Computed values

According to vdW-DF, hcp Zn (P63/mmc) (+1.5% biaxial strain in the (11-20) plane) has a density of states within about 0.2 eV of the Fermi energy of 0.220 states/eV per atom, a mean carrier speed at the Fermi energy of 13.02 10⁵ m/s, a strain energy per atom of 4.434 meV/atom and an average in-plane stress (tensile positive) of 2.849 GPa. At the PW91 level, BaBi3 (Pm-3m, no. 221) shows a density of states within about 0.2 eV of the Fermi energy of 0.562 states/eV per atom and a mean carrier speed at the Fermi energy of 8.067 10⁵ m/s. According to MS2, AlTaO4 (P2/c, no. 13) (remark: doubtful: it includes the strain energy of another functional's geometry) has a formation energy from the elements of -3.08 eV/atom. At the GFN1-xTB (tight binding) level, ordered Sn0.125Si0.875 (Amm2, no. 38) (biaxial ε∥ = -2%, (001) plane) shows a lowest optical-branch frequency at the BZ center (negative for an imaginary mode) of 40.95 cm^-1. At the r2SCAN meta-GGA level, Hf3N2O3 (Cmcm, no. 63) (uniaxial strain ε = +2.25% along [001]) shows a longest center-to-vertex distance in the O coordination polyhedron of 2.345 angstrom and an average transverse strain of -0.504 %. Measurements on ZnS (10-layer polytype, P63mc) find a volume of 19.76 Å³/atom (diffraction). At the r2SCAN meta-GGA level, rock salt ZnS shows a cell volume per atom of 16.2 Å³ per atom. According to PBE+D3, GeSiO4 (P21/c) (+0.75% uniaxial strain along [001]) has a me* of 0.36 m_e. At the r2SCAN meta-GGA level, Ti3CoPd2Ge3 (Amm2, no. 38) shows a density of states within about 0.2 eV of the Fermi energy of 0.695 states/eV per atom. At the PET-MAD-S 1.6 (machine-learned potential) level, ordered Ga0.2Al0.8P0.4Sb0.6 (R3m, no. 160) (-2.25% (10-10) biaxial strain, out-of-plane dimension fixed) shows a strain energy per atom of 12.68 meV/atom and an average in-plane stress (tensile positive) of -3.694 GPa. At the PET-OMat-S (machine-learned potential) level, MoCrTe6 (Fm-3m) shows a lowest optical-branch frequency at the BZ center (negative for an imaginary mode) of -147.7 cm^-1. When unstrained MnO2 (rutile, P42/mnm) is measured, the ordered moment is 2.34 μB (for Mn, neutron scattering). According to r2SCAN meta-GGA, β-MnO2 (P4_2/mnm, no. 136) (biaxial ε∥ = -1%, (001) plane) has a largest on-site spin moment of 2.368 μB. According to DFT (PBEsol), rock salt YS (pressurized to 2 GPa) has a density of states within about 0.2 eV of the Fermi energy of 0.427 states/eV per atom, a mean carrier speed at the Fermi energy of 9.196 10⁵ m/s, a polarization-averaged intraband plasma energy of 7.063 eV and a bulk resistivity × MFP, directional mean of 9.646 10⁻¹⁶ Ω m².